Calculated properties

Compound	Symmetry	Case	Functional	Remark	Result	lab value
monoclinic In₂Al₅As₆Sb	No. 8	-	hybrid DFT (HSE06)	-	theoretical largest energy gap near the Fermi level 1.676 eV; theoretical energy separation between the highest filled and lowest empty states 1.676 eV	-
cotunnite-type calcium fluoride	-	Ti_Ca, 1 in 8	DSH	doubtful	theoretical largest energy gap near the Fermi level 6.793 eV	undoped CaF2 (Fm-3m): band gap 11.6 eV (band edge from absorption shoulder above the 11.2 eV exciton peak, VUV optical spectroscopy)
tetragonal LiYB₄H₁₆	No. 111	neutral Fᵢ, 44-atom cell	DFT-LDA	-	theoretical largest energy gap near the Fermi level 5.122 eV; theoretical energy separation between the highest filled and lowest empty states 0.000 eV	-
rhombohedral Pb₂SnBr₆ (lead tin bromide)	No. 166	neutral V_Sn, 36-atom cell	DD-RSH-CAM	-	theoretical largest energy gap near the Fermi level 2.636 eV; theoretical energy separation between the highest filled and lowest empty states 2.636 eV	-
cubic copper(I) tetracyanoborate	No. 215	P_B, 1 in 4	DD-PBE0	-	theoretical largest energy gap near the Fermi level 5.393 eV; theoretical energy separation between the highest filled and lowest empty states 5.393 eV	-
orthorhombic hafnium titanate	No. 30	neutral Tiᵢ, 24-atom cell	hybrid DFT (HSE06)	-	theoretical largest energy gap near the Fermi level 2.812 eV; theoretical energy separation between the highest filled and lowest empty states 0.963 eV; total spin moment ms of the cell 0.000 μ_B; largest single-site spin moment (m_max) 0.574 μ_B	HfTiO4 (orthorhombic, Pbcn): optical gap 3.42 eV (nanostructure, nanocrystalline sputtered film, allowed indirect transition, optical transmission)
trigonal Cd₂ZnSe₃ (cadmium zinc selenide)	No. 157	Te_Se (next to 3 Cd and 1 Zn), 1 in 18	DSH	-	theoretical largest energy gap near the Fermi level 2.128 eV; theoretical energy separation between the highest filled and lowest empty states 2.128 eV	undoped Cd2ZnSe3 (alloy, P63mc): band gap 1.99 eV (295 K, photoluminescence)
trigonal Gd₁₂AsO₁₇	No. 157	-	HSE12s	-	theoretical largest energy gap near the Fermi level 2.186 eV; theoretical energy separation between the highest filled and lowest empty states 1.065 eV; largest single-site spin moment (m_max) 6.986 μ_B	-
rhombohedral MgLa₂SnO₆ (magnesium lanthanum tin oxide)	No. 148	Zr_La, 1 in 6	DFT (r2SCAN)	-	theoretical largest energy gap near the Fermi level 2.204 eV; theoretical energy separation between the highest filled and lowest empty states 0.586 eV	-
monoclinic Ge₆S₃Se₂Te	No. 8	-	DFT (r2SCAN)	-	theoretical largest energy gap near the Fermi level 0.314 eV; theoretical energy separation between the highest filled and lowest empty states 0.314 eV	-
cubic NaPbIrH₆ (sodium lead iridium hydride)	No. 216	Sb_Pb, 1 in 4	HISS	-	theoretical largest energy gap near the Fermi level 1.490 eV; theoretical energy separation between the highest filled and lowest empty states 1.105 eV; total spin moment ms of the cell 1 μ_B; largest single-site spin moment (m_max) 0.250 μ_B	-
orthorhombic RbSn₂Cl₅ (rubidium tin chloride)	No. 69	Au_Sn, 1 in 8	hybrid DFT (HSE06)	-	theoretical largest energy gap near the Fermi level 2.716 eV; total spin moment ms of the cell 1 μ_B; largest single-site spin moment (m_max) 0.237 μ_B	-
Pb₂CdO₂I₂	-	N_O in a sheet, 1 in 10	DFT (PBEsol)	-	theoretical largest energy gap near the Fermi level 2.108 eV; theoretical energy separation between the highest filled and lowest empty states 0.207 eV	-
cubic Cs₂LiAlCl₆ (cesium lithium aluminum chloride)	No. 225	Cd_Al, 1 in 4	DFT (r2SCAN)	doubtful: the moment doesn't fit the electron count, so bands are partly filled on this k-mesh	theoretical largest energy gap near the Fermi level 4.658 eV; theoretical energy separation between the highest filled and lowest empty states 0.000 eV	-
monoclinic SnGe₇Se₈	No. 6	neutral V_Se (site 8 of 8), 32-atom cell	r2SCAN+rVV10	-	theoretical largest energy gap near the Fermi level 0.461 eV; theoretical energy separation between the highest filled and lowest empty states 0.461 eV	-
triclinic In₂GaAlO₆ (indium gallium aluminum oxide)	No. 1	neutral V_O (site 2 of 6), 30-atom cell	PBE0@PBE	-	theoretical largest energy gap near the Fermi level 3.163 eV; theoretical energy separation between the highest filled and lowest empty states 3.163 eV	-